Compound & Space group & System & Functional & Volume [Å³/atom] & experiment \\
\hline
CrPb2O5 & C2/m & +0.8% uniaxial strain along [100] & LDA & 15.2 & unstrained CrPb2O5 (C2/m): volume = 16.27 Å³/atom (293 K, diffraction) \\
GaBN$_{2}$ & Pmm2 & under 3 GPa & r2SCAN+rVV10 & 10.5 & - \\
Hg2PbSnS4 & Cmmm & - & r2SCAN & 23.0 & - \\
RbSrBi intermetallic & Imm2 & - & PET-MAD-S 1.6 (machine-learned potential) & 43.3 & - \\
tetragonal GeScInSe4 & I-4m2 & -3% uniaxial strain along [001] & PBEsol & 22.9 & - \\
NaV$_{4}$Fe$_{3}$O$_{12}$ (sodium vanadium iron oxide) & R$\bar{3}$ & - & PBE+U & 10.4 & - \\
PdPt$_{3}$SiGe$_{3}$ & Pm & biaxial ε$_{∥}$ = -0.5%, (001) plane & PBEsol & 15.7 & - \\
Hf4WSi5 & R-3m & - & PBEsol & 17.9 & - \\
CdZn$_{3}$S$_{4}$ (cadmium zinc sulfide) & P3m1 & uniaxial strain ε = +1.6% along [0001] & PBE & 21.7 & - \\
Ni$_{5}$Pd$_{3}$ intermetallic & I4/mmm & - & PBE & 12.7 & - \\
W$_{3}$MoSe$_{2}$Te$_{6}$ & Pm & - & optB88-vdW & 26.5 & - \\
HfZr5N6 & P-6m2 & +1% biaxial strain in the (10-10) plane & PET-OMat-S (machine-learned potential) & 12.3 & - \\
Cd$_{2}$Zn$_{3}$S$_{3}$Te$_{2}$ & R3m & biaxial ε$_{∥}$ = +0.5%, (11$\bar{2}$0) plane & PBEsol & 24.9 & - \\
Cs$_{2}$Au$_{2}$I$_{3}$Cl$_{3}$ & Fmm2 & - & BLYP+D3 & 40.0 & - \\
WSiC$_{2}$ & P3m1 & under 4 GPa & PBEsol & 11.3 & - \\
AuZnGa$_{4}$ intermetallic & Pmn2$_{1}$ & - & PET-OMat-S (machine-learned potential) & 18.4 & - \\